Q: What does PBEsol give for Sc4InN5 [C2/m] (+0.8% uniaxial strain along [001])?
A: The volume is 12 Å³ per atom.

Q: What does PBE give for B<sub>4</sub>Fe<sub>2</sub>Mo [Immm, No. 71]?
A: The density of states within about 0.2 eV of the Fermi level is 0.533 states/eV per atom, the spin polarisation near the Fermi level is -63.23 % and the largest spin moment on one atom is 0.762 μB.

Task: estimate the PET-OMAD-S (machine-learned potential) result for AuBr<sub>6</sub>Cs<sub>2</sub>In [P4/mmm, No. 123] (remark: without LO-TO splitting).
Answer: highest zone-center phonon frequency 196 cm⁻¹

Task: estimate the PBEsol result for C<sub>3</sub>GeO<sub>8</sub> [C2, No. 5] (+4.5% biaxial strain in the (001) plane, other dimensions held).
Answer: hole mass (harmonic mean over directions) 2.117 m_e, energy relative to the unstrained cell 19.52 meV/atom and mean in-plane stress, positive in tension 7.606 GPa

Q: What does HSE06@PBE give for O<sub>2</sub>Si [P6<sub>2</sub>22, No. 180] (+0.8% biaxial strain in the (10-10) plane)?
A: The computed band gap is 7.3 eV.
Measurements on unstrained O2Si (phase not stated) find a band gap of 9.0 eV (indirect).

Q: What does GFN1-xTB (tight binding) give for GaAlAs2 [P3m1] (-2.4% biaxial strain in the (0001) plane)?
A: The lowest optical phonon at the zone centre (negative if imaginary) is 39.49 cm⁻¹.

Task: estimate the PBE0@PBE result for wurtzite MgO [P63mc] (on the lattice of ZnO).
Answer: computed band gap 6.0 eV
As measured, unstrained MgO (Fm-3m) has a band gap of 7.8 eV.

Task: estimate the PBE result for ordered AlP<sub>0.5</sub>As<sub>0.5</sub> [R3m, No. 160] (at 4 GPa).
Answer: volume 21 Å³ per atom

Q: What does PET-OMat-S+D3(BJ) (machine-learned potential) give for CNa<sub>4</sub>S<sub>6</sub>Si [C2, No. 5]?
A: The formation energy is -0.8 eV per atom.

Q: What does SevenNet-0 (machine-learned potential) give for AlAs<sub>2</sub>GaIn<sub>2</sub>P<sub>2</sub> [Pm, No. 6] (+1.2% biaxial strain in the (010) plane)?
A: The volume is 25 Å³ per atom.

Q: What does PET-OMAD-S (machine-learned potential) give for Al<sub>5</sub>MoTi<sub>2</sub> [Pmm2, No. 25]?
A: The formation energy is -0.3 eV per atom.

Task: estimate the PET-MAD-S 1.6 (machine-learned potential) result for Ru<sub>2</sub>Ta [Fd-3m, No. 227].
Answer: formation energy -0.1 eV per atom